Computed values

With r2SCAN meta-GGA, we obtain for the (011̄5) face of ordered CaSn₀.₅Ge₀.₅Te₂ [R3̄m] (remark: perhaps lowered by a distortion) a surface formation energy of 0.3 J m-2. Calculations on Li₂MgSiSe₄ [I4̄] with r2SCAN meta-GGA yield a vertical energy gap from the conduction band edge to the next band up of 1.64 eV, a minimum energy spacing between the highest and second-highest valence bands near the band edge of 0.11 eV, a lowest hole effective mass in any crystal direction of 1.43 m0, a hole effective mass in the heaviest direction of 2.16 m0, a depth of the highest opposite-spin valence state below the valence band maximum of 0.00 eV and a VB1–VB2 splitting at the VBM of 0.24 eV. With r2SCAN meta-GGA, we obtain for CaAl₂SiN₄ [P2₁] a shear modulus G of 90 GPa and a modulus of elasticity of 230 GPa. Calculations on GaHfO₃ [P3̄1m] with r2SCAN meta-GGA yield a formation energy from the elements of -2.8 eV atom⁻¹. With r2SCAN meta-GGA, we obtain for the (213̄1) face of YNi₃Cu₂ [P6/mmm] (non-spin-polarized) an E_vac − E_F of 4.2 eV. Calculations on delafossite CuInO₂ [R3̄m] with HSE06 hybrid DFT yield a calculated electronic band gap of 1.7 eV. With r2SCAN meta-GGA, we obtain for the (0001) face of Ta₈Nb₄N₁₁ [R3̄m] an E_vac − E_F of 4.9 eV. With r2SCANh, we obtain for GdCuHg2Cd12S16 [I-42m] a largest site-resolved magnetic moment of 6.99 μB and a spontaneous magnetization of 0.10 T. With r2SCAN+rVV10, we obtain for Bi₃SbS₆ [Pc] a theoretical density of 6.26 g cm⁻³, an energy above the convex hull of competing phases of 3 meV atom⁻¹ and a cohesive energy of the solid of 3.31 eV atom⁻¹. Calculations on Tl2ReO5 [P321] with HSE06 hybrid DFT yield a calculated minimum direct band gap of 3.75 eV. Calculations on Sr7H12F2 [P-6] with r2SCAN meta-GGA yield a V/N of 15 Å^3/atom. Calculations on Sr₄Co₃TeO₁₂ [R3̄] with r2SCAN+U yield a mass of O₂ liberated in step 1 per unit mass of starting material of 1.3 %. Calculations on Ba₃Ca₄H₁₂BrCl [I4mm] with r2SCAN meta-GGA yield a V/N of 18 Å^3/atom. With DFT (PBEsol), we obtain for BaSc21B24Sb6N6 [P-62m] a V/N of 13 Å^3/atom. Calculations on ordered K₀.₅Li₀.₅YGeS₃ [P2₁/m] with r2SCAN+rVV10 yield a V/N of 24 Å^3/atom. Calculations on KSc₁₂Hf₆C₈N₇Cl₆ [P31m] with r2SCAN meta-GGA yield a theoretical density of 5.65 g cm⁻³, an energy above the convex hull of competing phases of 27 meV atom⁻¹, a cohesive energy of the solid of 6.46 eV atom⁻¹ and a D(E_F) of 0.08 per eV per atom. With r2SCAN meta-GGA, we obtain for the (001) face of Ta₃W₂Sb₂ [I4/mmm] an adsorption energy of intact H₂O (r²SCAN) of -0.12 eV. With r2SCAN meta-GGA, we obtain for SrCuScS₃ [Cmcm] a bulk modulus B of 67 GPa. With HSE06 hybrid DFT, we obtain for AgGaO₂ [P4̄m2] a calculated electronic band gap of 1.7 eV. Experimentally, AgGaO2 (β, cristobalite type) has a band gap of 2.18 eV. Calculations on Ni₁₂Zn₉Sn₂Ge [Cm] with r2SCAN meta-GGA yield a net spin moment of 0.0 Bohr magnetons per atom. Calculations on AlB2-type MgB₂ with r2SCAN+rVV10 yield a formation energy from the elements of -0.2 eV atom⁻¹. Experimentally, it has a formation enthalpy of -55.66 kJ/mol (calorimetry). Calculations on BiNbO₄ [P2/c] with r2SCAN meta-GGA yield a bulk modulus B of 132 GPa. Calculations on Sr₅V₃O₁₃ [P6̄] with derived from HSE06, and from the study of self-trapping (r2SCAN, with the carrier's self-interaction removed), with any spin-orbit correction yield a calculated energy gap, corrected for any spin-orbit coupling, minus the depth of the self-trapped hole (STH) state measured from the VBM of 1.52 eV. With HSE06 hybrid DFT, we obtain for KBa₁₅NpW₇O₄₀ [Cm] a net spin moment of 0.0 Bohr magnetons per atom.